We ran HSEsol on MgGeAs2 (space group I-42d) and found that its theoretical maximum bandgap in the neighbourhood of the Fermi energy is 1.419 eV and its theoretical energy separation between the highest filled and lowest empty states is 1.419 eV. We ran DFT (PBEsol) on Ca substituting for Ba (site 1 of 2) in Ba2WO5 (space group Pnma) (1 in 8) and found that its theoretical maximum bandgap in the neighbourhood of the Fermi energy is 2.645 eV and its theoretical energy separation between the highest filled and lowest empty states is 2.645 eV. Experimentally, undoped Ba2WO5 (Pnma) has a band gap of 3.9 eV (powder, UV-vis diffuse reflectance).